DFT results

With r²SCAN, we obtain for TiIrRhPt (Pmmm) (-1.5% uniaxial strain along [100]) a volume per atom of 14.3 A^3/atom.
With HSE06, we obtain for MgLa$_2$ intermetallic (Cmcm, orthorhombic) (biaxial ε$_∥$ = +0.5%, (001) plane) a DOS near E$_F$ (about ±0.2 eV) of 1.005 states/eV per atom, a strain energy of 0.464 meV per atom and a mean biaxial stress (tension positive) of 0.328 GPa.
Calculations on RhGa$_3$ intermetallic (Pm$\bar{3}$m, cubic) with LDA (remark: doubtful) yield a mean magnitude of the group velocity on the Fermi surface of 4.237 10⁵ m/s.
With HSE06, we obtain for the cobalt silicide CoSi (Pnma, orthorhombic) (under biaxial strain of +2.4% in the (001) plane, other dimensions fixed) (remark: without LO-TO splitting) a highest Γ-point phonon frequency of 396 1/cm. Experiment gives unstrained CoSi (B20 cubic, P213) a highest zone-centre phonon of 423.4 cm⁻¹ (single crystal, 40 K, inelastic neutron scattering).